DFT results

r2SCAN run on VZrO4 [P2/c], spins ferromagnetic finished: atomic volume = 10.4 Å^3/atom
PET-MAD-S 1.6 (machine-learned potential) run on Sc5Sb4S [Immm], -1.6% uniaxial strain along [010] finished: atomic volume = 23.7 Å^3/atom
rSCAN run on fct PtCo, +4.5% biaxial strain in the (001) plane, other dimensions held finished: density of states N(E) averaged over approximately E_F ± 0.2 eV = 0.982 states/eV per atom, mean Fermi velocity ⟨v_F⟩ = 3.731 10⁵ m/s, spin polarization near E_F = -70.26 %, largest local magnetic moment (spin contribution) = 2.237 μB, E_strain = 76.06 meV per atom, mean biaxial stress (tension positive) = 17.15 GPa [measured: PtCo (P4/mmm): ordered moment = 1.7 μB (for Co, on a powder)]
PBEsol run on CoMn2Ge [P4/mmm], -1.5% biaxial strain in the (001) plane finished: net magnetic moment μ = 1.24 μ_B/atom [measured: unstrained CoMn2Ge (F-43m): saturation moment per atom = 0.7475 μB (polycrystal, 5 K, SQUID)]